At the TASK level, ordered In0.5Ga0.5N (space group R3m, No. 160) (at 4 GPa) shows a calculated minimum direct energy gap of 1.107 eV. Experiment gives In0.5Ga0.5N (alloy, wurtzite, P63mc) a band gap of 1.75 eV (film, 295 K, optical absorption).
At the PBEsol level, HgTlInSnI4 (space group Cm, No. 8) shows a bulk modulus B of 18 GPa.